1. cubic lithia (Li2O) (Pn-3m): r2SCAN (remark: without LO-TO splitting) highest zone-center phonon frequency 752 cm⁻¹ [observed: Li2O (antifluorite, Fm-3m): highest zone-centre phonon = 520 cm⁻¹ (powder, Raman spectroscopy)]
2. ScGa2AlSe6 (R3): PBEsol (remark: without LO-TO splitting) highest zone-center phonon frequency 277 cm⁻¹
3. InGaPAs (R3m), +1% biaxial strain in the (0001) plane: PBEsol (remark: without LO-TO splitting) highest zone-center phonon frequency 313 cm⁻¹
4. monoclinic SnSi7 (Pm), (100) biaxial strain, ε = -0.75%: PBE (remark: without LO-TO splitting) highest zone-center phonon frequency 493 cm⁻¹
5. L12 PtNi3: PET-OMat-S (machine-learned potential) (remark: without LO-TO splitting) highest zone-center phonon frequency 255 cm⁻¹
6. NiO2, sheet, -1.5% biaxial strain in its plane: PET-MAD-S 1.6 (machine-learned potential) (remark: without LO-TO splitting) highest zone-center phonon frequency 674 cm⁻¹
7. hexagonal TiMoS4 (P-6m2): GFN1-xTB (tight binding) (remark: doubtful: it relaxed to a cell whose proportions differ from the given one's by over 8%; without LO-TO splitting) highest zone-center phonon frequency 396 cm⁻¹
8. cubic LaGa6 (Pm-3m): PBEsol (remark: without LO-TO splitting) highest zone-center phonon frequency 398 cm⁻¹
9. monoclinic TiCu (C2/m): EAM (force field) (remark: doubtful: it relaxed to a cell whose proportions differ from the given one's by over 8%; without LO-TO splitting) highest zone-center phonon frequency 303 cm⁻¹
10. trigonal PbSi3C4 (P3m1): PET-OMat-S+D3(BJ) (machine-learned potential) (remark: without LO-TO splitting) highest zone-center phonon frequency 902 cm⁻¹
11. cubic Li2AgIn (F-43m): PET-OMat-S (machine-learned potential) (remark: without LO-TO splitting) highest zone-center phonon frequency 330 cm⁻¹
12. trigonal In3GaN3As (P3m1): GFN1-xTB (tight binding) (remark: without LO-TO splitting) highest zone-center phonon frequency 450 cm⁻¹
13. SbAlNP (R3m), on the lattice of GaAlNP: PET-MAD-S 1.6 (machine-learned potential) (remark: without LO-TO splitting) highest zone-center phonon frequency 674 cm⁻¹
14. monoclinic TiTaAl2 (P2/m): EAM (force field) (remark: without LO-TO splitting) highest zone-center phonon frequency 282 cm⁻¹
15. tetragonal PbAl2ZrO6 (P4/mmm): PBEsol (remark: without LO-TO splitting) highest zone-center phonon frequency 825 cm⁻¹
16. hcp zirconium: PET-MAD-S 1.6 (machine-learned potential) (remark: without LO-TO splitting) highest zone-center phonon frequency 155 cm⁻¹
17. Au3Se2 (P-421m): PET-MAD-S 1.6 (machine-learned potential) (remark: without LO-TO splitting) highest zone-center phonon frequency 191 cm⁻¹
18. tungsten diselenide (WSe2), 2D slab: PET-OMat-S+D3(BJ) (machine-learned potential) (remark: without LO-TO splitting) highest zone-center phonon frequency 305 cm⁻¹
19. rhombohedral InAlAsSb (R3m), uniaxial strain ε = -1% along [0001]: PET-OMAD-S (machine-learned potential) (remark: without LO-TO splitting) highest zone-center phonon frequency 345 cm⁻¹
20. rock-salt titanium mononitride, 12 GPa: r2SCAN+rVV10 (remark: without LO-TO splitting) highest zone-center phonon frequency 572 cm⁻¹
21. Hf5CN4 (I4/m): PET-OMat-S (machine-learned potential) (remark: without LO-TO splitting) highest zone-center phonon frequency 606 cm⁻¹
22. orthorhombic AlGaPAs (Pmm2): MACE-MPA-0 (machine-learned potential) (remark: without LO-TO splitting) highest zone-center phonon frequency 395 cm⁻¹
23. löllingite-type ruthenium diarsenide: SevenNet-l3i5+D3(BJ) (machine-learned potential) (remark: without LO-TO splitting) highest zone-center phonon frequency 308 cm⁻¹
24. PbZnNCl (P3m1): PBE+D3(BJ) (remark: without LO-TO splitting) highest zone-center phonon frequency 703 cm⁻¹
25. LiCuS (F-43m), at 4 GPa: PBEsol+U (remark: without LO-TO splitting) highest zone-center phonon frequency 406 cm⁻¹
26. orthorhombic In6P5As (C222): PBE (remark: without LO-TO splitting) highest zone-center phonon frequency 315 cm⁻¹
27. rhombohedral Sb (R-3m): PBE+D3(BJ) (remark: without LO-TO splitting) highest zone-center phonon frequency 143 cm⁻¹ [observed: highest zone-centre phonon = 150.1 cm⁻¹ (rhombohedral beta-antimony, Raman microscopy)]
28. monoclinic Ga2NbSbO8 (Cm): PBEsol (remark: without LO-TO splitting) highest zone-center phonon frequency 907 cm⁻¹
29. rhombohedral Sn6GeSi9 (R3m): PET-MAD-S 1.6 (machine-learned potential) (remark: without LO-TO splitting) highest zone-center phonon frequency 473 cm⁻¹
30. rhombohedral GaLuO3 (R-3): PBEsol (remark: without LO-TO splitting) highest zone-center phonon frequency 643 cm⁻¹
31. orthorhombic Sn3Si7 (Imm2): SevenNet-0 (machine-learned potential) (remark: without LO-TO splitting) highest zone-center phonon frequency 422 cm⁻¹
32. tetragonal LaScPb (I4/mmm): r2SCAN (remark: without LO-TO splitting) highest zone-center phonon frequency 201 cm⁻¹